MnSeTe [P3m1] by DFT (LDA) -> electronic DOS in a window of about ±0.2 eV centered on the Fermi energy 0.766 states/eV per atom, average band velocity magnitude at EF 2.981 10⁵ m/s, DOS spin polarization near EF -43.70 %, largest local spin magnetic moment μ_spin 2.221 μ_B
ZrNbMn2 [P4/mmm] by DFT-r2SCAN -> net magnetization 0.8 μB per atom
C18H12Br4 [P-1], +1.2% equibiaxial strain in (001) by PET-OMAD-S+D3(BJ) (machine-learned potential) -> atomic volume 12 Å³ per atom
CoNiAl2 [Fm-3m], cell parameters taken from NiAgAl2 by DFT-r2SCAN -> electronic DOS in a window of about ±0.2 eV centered on the Fermi energy 0.259 states/eV per atom, average band velocity magnitude at EF 7.967 10⁵ m/s, DOS spin polarization near EF 18.82 %, largest local spin magnetic moment μ_spin 1.366 μ_B
HfZr5Se6 [P-62m] by optB86b-vdW -> atomic volume 22 Å³ per atom
SiO2 [P6322], -0.8% uniaxial strain along [0001] by TASK -> calculated direct band gap 8.626 eV; vs experiment: unstrained SiO2 (P42/mnm): optical gap 8.75 eV (single crystal, 290 K, optical absorption threshold)
Rb2Li4UO6 [P-3m1] by MACE-MPA-0 (machine-learned potential) -> atomic volume 15 Å³ per atom
CsAsCl6 [F-43m] by PET-OMat-S (machine-learned potential) -> E_form -1.1 eV atom⁻¹
CaLaPd2As2 [P-3m1] by DFT-PBEsol -> E_form -1.1 eV atom⁻¹
Cd2TaN3 [C2/m], uniaxially strained by +2.4% along [100], zero transverse strain by DFT-HSE06 -> calculated direct band gap 2.203 eV, E_strained − E_unstrained 7.024 meV/atom, uniaxial stress (tension positive) 7.297 GPa
LaSr3Pd [I4mm] by PET-MAD-S 1.6 (machine-learned potential) -> min. optical phonon freq. at Γ (imag. as negative) 40.14 cm-1
Mo4Te7Se [Cm], -2.4% equibiaxial strain in (100) by r2SCAN+rVV10 -> maximum first-shell bond length around tellurium 2.716 angstrom, strain perpendicular to the (100) plane 1.311 %
HgCd2SSe2 [Imm2] by PET-OMat-S (machine-learned potential) -> atomic volume 29 Å³ per atom
HfZr2MoN4 [C2] by DFT-PBEsol -> average distance from the Mo site to its 6 nearest neighbors 2.248 angstrom
Hf2OCl5 [I4/mmm], +1% equibiaxial strain in (001) by DFT-r2SCAN -> electronic DOS in a window of about ±0.2 eV centered on the Fermi energy 0.328 states/eV per atom, E_strained − E_unstrained 2.388 meV/atom, half-trace of the in-plane stress tensor (compression negative) 1.483 GPa
HfTi3N2 [P4mm] by DFT-r2SCAN -> electronic DOS in a window of about ±0.2 eV centered on the Fermi energy 0.461 states/eV per atom, GH 119.0 GPa, polycrystalline Young's modulus (Hill) 297.0 GPa, elastic modulus C11 361.3 GPa, elastic modulus C12 126.0 GPa, elastic modulus C13 127.5 GPa
BiO2 [C2/c], -1.5% equibiaxial strain in (100) by DFT-HSE06 -> calculated Eg 2.6 eV; vs experiment: unstrained BiO2 (C2/c): optical gap 2.0 eV (at an unstated temperature)
Sr6TaO8 [Fm-3m], (001)-plane biaxial strain: -3%, cell clamped out of plane by revTPSS -> electronic DOS in a window of about ±0.4 eV centered on the Fermi energy 0.312 states/eV per atom
Cs3MoO8 [I-42m] by DFT-PBEsol -> strong-absorption onset (α = 10 μm⁻¹) 4.114 eV, R(589 nm) 10.99 %, refractive index at 589 nm 1.992, 589 nm extinction coefficient 0.016, refractive index at 193 nm 2.024, 193 nm extinction coefficient 1.034
NdBiO2Te [P21/m] by DFT-PBEsol -> atomic volume 22 Å³ per atom
InBiSb2O8 [I-4] by M06-SX -> calculated Eg 3.4 eV
CaAg6Sn2 [P4/mmm] by DFT-r2SCAN -> incompressibility 71 GPa
MgBe3Se4 [P-43m] by PET-OMAD-S (machine-learned potential) -> min. optical phonon freq. at Γ (imag. as negative) 105.9 cm-1
Ti2Si3 [P-4c2] by PET-OMat-S (machine-learned potential) (remark: without LO-TO splitting) -> highest Γ-point phonon frequency 417 cm-1
cubic RbCdF3 by r2SCAN+rVV10 -> calculated Eg 3.9 eV
Pt2Fe5Pd3 [P2/m] by DFT-r2SCAN -> net magnetization 1.8 μB per atom
Zr4Ti2BSb2 [Amm2] by SevenNet-l3i5 (machine-learned potential) -> atomic volume 19 Å³ per atom
Ni2ZrTi [C2/m], at 7.5 GPa by MACE-MPA-0 (machine-learned potential) -> atomic volume 15 Å³ per atom
In2Au2Sn3 [I4/mmm], +0.5% [010] uniaxial strain by DFT-PBEsol -> lattice parameter c 29.48 angstrom, ρ 10.11 g/cm^3, mean nearest-neighbour distance 3.062 angstrom, minimum first-shell distance around In 2.952 angstrom, maximum first-shell bond length around indium 3.738 angstrom
ZnAl2GeO6 [P4/mmm] by MACE-MPA-0 (machine-learned potential) -> atomic volume 11 Å³ per atom
Ba2Ca2PBiS [I4mm] by DFT-r2SCAN -> electron effective mass m* 0.26 mₑ
Zr2CoRh [Cmmm] by WC -> electronic DOS in a window of about ±0.2 eV centered on the Fermi energy 0.906 states/eV per atom